CuPt-ordered In0.5Ga0.5P (space group R3m), biaxially strained by +1.5% in the (0001) plane / PBE+D3(BJ) (remark: without LO-TO splitting) / highest phonon wavenumber at q = 0 (without LO–TO splitting) 350 cm⁻¹ [experiment: unstrained In0.5Ga0.5P (alloy, F-43m): highest zone-centre phonon 372 cm⁻¹ (infrared transmission)]
ordered Cd0.2Hg0.8Te (space group I-4m2) / SevenNet-0+D3(BJ) (machine-learned potential) (remark: without LO-TO splitting) / highest phonon wavenumber at q = 0 (without LO–TO splitting) 144 cm⁻¹ [experiment: Cd0.2Hg0.8Te (alloy, F-43m): highest zone-centre phonon 152 cm⁻¹ (film, 300 K, far-infrared reflectivity)]
ordered Ga0.25Al0.75N (space group P-4m2), biaxially strained by -3.6% in the (110) plane / DFT-PBEsol (remark: without LO-TO splitting) / highest phonon wavenumber at q = 0 (without LO–TO splitting) 830 cm⁻¹
LiFeP (space group P4/nmm), uniaxial [001] strain of -1.5% / DFT (r2SCAN) (remark: without LO-TO splitting) / highest phonon wavenumber at q = 0 (without LO–TO splitting) 423 cm⁻¹
LiAuTe (space group Fddd) / PBE+D3(BJ) (remark: without LO-TO splitting) / highest phonon wavenumber at q = 0 (without LO–TO splitting) 363 cm⁻¹
Si2GeSn (space group P3m1), -2.25% uniaxial strain along [1-100], other dimensions held / DFT-PBEsol (remark: without LO-TO splitting) / highest phonon wavenumber at q = 0 (without LO–TO splitting) 450 cm⁻¹
ordered W0.5Mo0.5 (space group Cmmm), +1.5% (010) biaxial strain, out-of-plane dimension fixed / EAM (force field) (remark: without LO-TO splitting) / highest phonon wavenumber at q = 0 (without LO–TO splitting) 250 cm⁻¹
Sc2ZnPb (space group P4/mmm), uniaxial [100] strain of +1.5% / DFT-PBEsol (remark: without LO-TO splitting) / highest phonon wavenumber at q = 0 (without LO–TO splitting) 226 cm⁻¹
PbO (space group P4/nmm), on the lattice of SnO / DFT (LDA) (remark: without LO-TO splitting) / highest phonon wavenumber at q = 0 (without LO–TO splitting) 501 cm⁻¹
WO3 (space group Pm-3m), +1.2% uniaxial strain along [111] / DFT (r2SCAN) (remark: without LO-TO splitting) / highest phonon wavenumber at q = 0 (without LO–TO splitting) 598 cm⁻¹
rock-salt TiC, +1.5% (001) biaxial strain, out-of-plane dimension fixed / PET-OMat-S (machine-learned potential) (remark: without LO-TO splitting) / highest phonon wavenumber at q = 0 (without LO–TO splitting) 458 cm⁻¹
PbSrTi2O6 (space group Fm-3m) / MACE-MPA-0+D3(BJ) (machine-learned potential) (remark: without LO-TO splitting) / highest phonon wavenumber at q = 0 (without LO–TO splitting) 804 cm⁻¹
B2Al2P3As (space group Amm2) / PET-OMat-S (machine-learned potential) (remark: without LO-TO splitting) / highest phonon wavenumber at q = 0 (without LO–TO splitting) 651 cm⁻¹
half-Heusler LiZnN, biaxially strained by +1.6% in the (110) plane / CHGNet 0.3.0 (machine-learned potential) (remark: without LO-TO splitting) / highest phonon wavenumber at q = 0 (without LO–TO splitting) 391 cm⁻¹
CuAlO2 (space group P4mm) / DFT-PBE (remark: doubtful; without LO-TO splitting) / highest phonon wavenumber at q = 0 (without LO–TO splitting) 827 cm⁻¹ [experiment: CuAlO2 (delafossite, R-3m): highest zone-centre phonon 767 cm⁻¹ (powder, Raman spectroscopy)]
ordered Ta0.5Nb0.5Si (space group R-3m) / PET-OMAD-S (machine-learned potential) (remark: without LO-TO splitting) / highest phonon wavenumber at q = 0 (without LO–TO splitting) 382 cm⁻¹
ordered Cs0.5K0.5CaAs (space group Pmmm) / PET-MAD-S 1.6 (machine-learned potential) (remark: without LO-TO splitting) / highest phonon wavenumber at q = 0 (without LO–TO splitting) 208 cm⁻¹
ordered Sn0.25Si0.75 (space group Fmm2), uniaxial [001] strain of +3% / DFT (LDA) (remark: without LO-TO splitting) / highest phonon wavenumber at q = 0 (without LO–TO splitting) 475 cm⁻¹
TaSi2CGe2 (space group Imm2) / PET-OMat-S (machine-learned potential) (remark: without LO-TO splitting) / highest phonon wavenumber at q = 0 (without LO–TO splitting) 772 cm⁻¹
GeSe, atomically thin sheet, uniaxial Δa/a0 = +1.2%, with a the shortest lattice vector / DFT (LDA) (remark: without LO-TO splitting) / highest phonon wavenumber at q = 0 (without LO–TO splitting) 236 cm⁻¹
LiIrAl2 (space group Fm-3m) / MACE-MPA-0 (machine-learned potential) (remark: without LO-TO splitting) / highest phonon wavenumber at q = 0 (without LO–TO splitting) 440 cm⁻¹
Na5Sb5P6H2 (space group Cm) / PET-OMat-S (machine-learned potential) (remark: without LO-TO splitting) / highest phonon wavenumber at q = 0 (without LO–TO splitting) 1587 cm⁻¹
θ-Al2O3 (space group C2/m) / r2SCAN+rVV10 (remark: without LO-TO splitting) / highest phonon wavenumber at q = 0 (without LO–TO splitting) 848 cm⁻¹ [experiment: Al2O3 (corundum, R-3c): highest zone-centre phonon 751 cm⁻¹ (ceramic, Raman backscattering)]
MoSe2, atomically thin sheet, +0.5% in-plane biaxial strain / DFT-PBEsol (remark: without LO-TO splitting) / highest phonon wavenumber at q = 0 (without LO–TO splitting) 354 cm⁻¹
ordered Ga0.5Al0.5As0.5Sb0.5 (space group R3m), biaxially strained by +0.8% in the (0001) plane / DFT-PBEsol (remark: without LO-TO splitting) / highest phonon wavenumber at q = 0 (without LO–TO splitting) 348 cm⁻¹
In2GaN3 (space group P-3m1), +1.5% biaxial strain in the (10-10) plane / GFN1-xTB (tight binding) (remark: without LO-TO splitting) / highest phonon wavenumber at q = 0 (without LO–TO splitting) 341 cm⁻¹
GeSb2SeTe3 (space group Imm2) / SevenNet-0 (machine-learned potential) (remark: without LO-TO splitting) / highest phonon wavenumber at q = 0 (without LO–TO splitting) 184 cm⁻¹
SnSSe, atomically thin sheet / PET-MAD-S 1.6+D3(BJ) (machine-learned potential) (remark: without LO-TO splitting) / highest phonon wavenumber at q = 0 (without LO–TO splitting) 336 cm⁻¹
ReO3 (space group P6_322), biaxially strained by +1.5% in the (0001) plane / DFT-PBE (remark: without LO-TO splitting) / highest phonon wavenumber at q = 0 (without LO–TO splitting) 862 cm⁻¹
TiSe2, atomically thin sheet / r2SCAN+D3(BJ) (remark: without LO-TO splitting) / highest phonon wavenumber at q = 0 (without LO–TO splitting) 314 cm⁻¹
TaP (space group P-6m2) / MACE-MPA-0 (machine-learned potential) (remark: without LO-TO splitting) / highest phonon wavenumber at q = 0 (without LO–TO splitting) 219 cm⁻¹ [experiment: TaP (I41md): highest zone-centre phonon 411 cm⁻¹ (single crystal, Raman at room temperature)]
ordered Ga0.5Al0.5P0.25Sb0.75 (space group Pm), biaxially strained by +1.5% in the (001) plane / DFT-PBEsol (remark: without LO-TO splitting) / highest phonon wavenumber at q = 0 (without LO–TO splitting) 382 cm⁻¹